First-principles data

Crystal; Space group; System; Method; Remark; Result; observed
niningerite (magnesium sulphide); -; -; DD-r2SCANH; -; calculated E_g 4.68 eV; -
rubidium monogermanide; No. 142; -; strained cells' stresses (r2SCAN); -; P-wave modulus M as provided to AMSET 29 GPa; -
SiSe2; P21/c; -; a photodiode's simulation (drift-diffusion, with HSE06's gap and AMSET on r2SCAN's bands); -; "photodiode 3 dB bandwidth 2.65 GHz; product of 3 dB bandwidth and QE 2.63 GHz; saturation photocurrent density 187.9 A/cm²; QE (λ = 355 nm) 99 %"; -
hexagonal zinc(II) sulfide; -; temperature: 300; GGA-PBEsol; -; κ_lat,c (300 K, BTE, PBEsol) 40.23 W/(m K); ZnS (zincblende, F-43m): thermal conductivity = 26.4 W/(m K) (273 K, mineral)
SmCo2Ge2; No. 139; -; r2SCAN meta-GGA; 4f moments left out; net magnetization 0.00 μ_B/atom; -
chalcopyrite InGaP2; No. 122; -; HSE06+D3; -; E_f -0.39 eV atom⁻¹; -
cesium titanium(IV) iodide; No. 225; -; HSE06 hybrid DFT; -; calculated E_g 1.79 eV; optical gap = 1.02 eV (powder, indirect optical onset)
Y3S4; No. 160; -; vdW-DF-cx; -; net magnetization 0.00 μ_B/atom; -